Calculated properties

Cu2Ge2O5 in P-1 was studied in r2SCAN meta-GGA, where its theoretical band gap equals 0.92 eV. Li<sub>2</sub>PO<sub>3</sub>F in R-3 was studied in r2SCAN meta-GGA, where its magnetic moment per atom equals 0.00 μB per atom. Within r2SCAN meta-GGA, NbCu<sub>3</sub>BaO<sub>5</sub> in P1 is found to have a formation energy per atom of -1.95 eV atom⁻¹. In<sub>3</sub>Ir<sub>12</sub>HfB<sub>2</sub> in P-4m2 (compare: mixture) was studied in RPBE, where its DFT-RPBE band gap energy E<sub>g</sub> equals 0.00 eV. Co<sub>3</sub>B<sub>2</sub> in Pnnm was studied in DFT (PBEsol), where its formation energy per atom equals -0.32 eV atom⁻¹. Within r2SCAN+rVV10, Li2YbGeS4 in I-42m is found to have a bulk modulus B of 50 GPa. VInO<sub>3</sub> in R3c was studied in r2SCAN+U, where its density ρ equals 6.26 g/cm³ and its energy relative to competing phases equals 48 meV atom⁻¹. Within r2SCAN+U, VAuCuO<sub>5</sub> in Cmme is found to have a magnetic moment per atom of 0.00 μB per atom. Within r2SCAN meta-GGA, Cu<sub>3</sub>V<sub>5</sub>Nb<sub>2</sub> in Pmm2 is found to have a density ρ of 7.52 g/cm³, an energy relative to competing phases of 43 meV atom⁻¹ and an electronic DOS g(E<sub>F</sub>) of 1.03 per eV per atom. GaZnNi<sub>3</sub>MnBaGeAs in P4/nmm was studied in r2SCAN meta-GGA, where its modulus of rigidity (G) equals 35 GPa and its Young's modulus (Y) equals 90 GPa. AlBeLa<sub>2</sub>GeSi(10-14) surface in P6<sub>3</sub>mc was studied in r2SCAN meta-GGA, where its E<sub>surf</sub> equals 1.11 J/m2. As measured, RhTiAs (Pnma) has a volume of 14.88 Å³/atom (diffraction). RhTiAs in Pnma was studied in r2SCAN+rVV10, where its atomic volume equals 14.8 Å^3/atom. CrMgAs(001) surface in P4/nmm was studied in r2SCAN meta-GGA, where its WF equals 2.85 eV. GeMoO<sub>4</sub> in C2/m was studied in r2SCAN meta-GGA, where its largest atomic magnetic moment equals 0.31 μ_B, its net magnetization equals 0.00 T, its absolute DOS spin polarization at E<sub>F</sub> equals 0.00 % and its FM stabilisation energy against the most favourable competing order equals -5 meV per magnetic atom. Mo<sub>2</sub>Au<sub>2</sub>CoTe<sub>5</sub> in P2<sub>1</sub>/m was studied in r2SCAN+rVV10, where its atomic volume equals 22.6 Å^3/atom. Within r2SCAN meta-GGA, Pd<sub>9</sub>Ni<sub>2</sub>MgTe<sub>2</sub> in C2/m (remark: the magnetic order is undecided) is found to have a largest atomic magnetic moment of 1.15 μ_B, a net magnetization of 0.12 T and an absolute DOS spin polarization at E<sub>F</sub> of 25 %.